Simulation summary

[vdW-DF2] omeiite (OsAs2) (Pnnm): unit-cell edge length a = 5.612 angstrom, length of lattice vector b = 6.445 angstrom, c-axis lattice parameter = 3.190 angstrom [experiment: a = 5.406, b = 6.175, c = 2.994 Å (298 K, diffraction, on the paper's own axes)]
[PBE0] Li3Al2 (R-3m): unit-cell edge length a = 4.430 angstrom, c-axis lattice parameter = 14.171 angstrom [experiment: a = 4.482, c = 14.18 Å (powder X-ray diffraction)]
[rVV10] B2 ScAu: unit-cell edge length a = 3.421 angstrom [experiment: a = 3.37 Å (CsCl type, 298 K)]
[r2SCAN+D4] wolframite-type MgMoO4: unit-cell edge length a = 4.676 angstrom, length of lattice vector b = 5.679 angstrom, c-axis lattice parameter = 4.873 angstrom, ∠(a, c) = 89.94 degrees
[HSE06] tetragonal KHF2: unit-cell edge length a = 5.690 angstrom, c-axis lattice parameter = 6.852 angstrom [experiment: a = 5.681, c = 6.824 Å (tetragonal)]
[r2SCAN+rVV10] Cs2AgVS4 (Fddd): unit-cell edge length a = 5.812 angstrom, length of lattice vector b = 13.916 angstrom, c-axis lattice parameter = 23.981 angstrom [experiment: a = 5.846, b = 13.943, c = 24.241 Å (on the paper's own axes)]
[MS2] Bi2ZnB2O7 (Pba2): unit-cell edge length a = 10.796 angstrom, length of lattice vector b = 10.962 angstrom, c-axis lattice parameter = 4.893 angstrom [experiment: a = 10.823, b = 11.016, c = 4.884 Å (293 K, diffraction, on the paper's own axes)]
[B3LYP] TaFe2 (P63/mmc): unit-cell edge length a = 4.976 angstrom, c-axis lattice parameter = 8.013 angstrom [experiment: a = 4.816, c = 7.868 Å (C14)]